compound; symmetry; case; theory; calculated band gap [eV]; observed
monoclinic WSb2; C2/m, no. 12; -; r2SCAN meta-GGA; 0.00; -
cubic perovskite AgMgF3; Pm-3m, no. 221; at the lattice parameters of NaMgF3; HSE06@PBE; 4.08; -
rhombohedral KSbO3; R-3, no. 148; -; B3LYP; 4.86; -
cubic TlIn; Fd-3m, no. 227; -; DFT-LDA; 0.00; TlIn (phase not stated): band gap 0 eV (a metal, no gap)
2H-WSe2; -; uniaxial strain ∥ [1-100]: +1.6%, transverse dimensions constant; B3PW91; 1.78; unstrained WSe2 (2H, P63/mmc): band gap 1.2 eV (bulk, indirect)
tetragonal KC; I4_1/acd, no. 142; -; B3LYP; 4.93; -
Ta2O5; Pmm2; -; GGA-PBEsol; 1.90; Ta2O5 (phase not stated): band gap 4.0 eV
hexagonal ScB5N6; P-62m, no. 189; at the lattice parameters of AlB5N6; DFT-LDA; 1.84; -
AlN; F-43m; -2% biaxial strain in the (111) plane; GGA-PBE; 3.22; unstrained AlN (zinc blende, F-43m): band gap 5.34 eV (indirect)
cubic perovskite PbSnO3; -; pressure: 7.5 GPa; r2SCAN meta-GGA; 2.77; PbSnO3 (Fd-3m) at ambient pressure: band gap 2.8 eV (powder, UV-vis diffuse reflectance)
rhombohedral Li2NbBiO6; R3, no. 146; (0001) plane strained biaxially by -1%; PBE0@PBE; 3.67; -
tetragonal SrMg2PAs; P4mm, no. 99; -; WC; 1.59; -
orthorhombic PbPt2O3; Cmmm, no. 65; -; WC; 0.00; -
rhombohedral BaTiO3; -; uniaxial strain ∥ [0001]: -4.5%, transverse dimensions constant; GW (G0W0@PBEsol); 3.34; unstrained BaTiO3 (tetragonal, P4mm): band gap 3.3 eV
monoclinic YScN2; Cm, no. 8; -; mBJ; 1.00; -
InGaTe2; -; freestanding sheet; GLLB-SC; 2.16; -
orthorhombic BaSrZr2O6; Pmm2, no. 25; -; GGA-PBE; 3.24; -
Al2PSb; R3m; +1% biaxial strain in the (0001) plane; GGA-PBE; 0.34; -
orthorhombic Na2MgSe2; Ibam, no. 72; +2.4% uniaxial strain parallel to [001]; PBE0; 3.77; -
orthorhombic InGaAs2; Pmn2_1, no. 31; -; HSE06 hybrid DFT; 0.73; Ga0.5In0.5As (alloy): band gap 0.8 eV (polycrystal, 100 K, direct, n = 5e16 to 2.5e18 cm-3, photoconductivity)
tetragonal In2AlSb3; I-4m2, no. 119; -; HSE06@PBE; 0.83; -
monoclinic HfW3Mo2N6; C2/m, no. 12; pressure: 4 GPa; GGA-PBE; 0.00; -
monoclinic GaAl5N3P3; Cm, no. 8; +1% (001) biaxial strain, out-of-plane dimension fixed; PBE0@PBE; 1.73; -
tetragonal Al5P3As2; I-4m2, no. 119; (110) plane strained biaxially by -2.25%; AM05; 1.19; -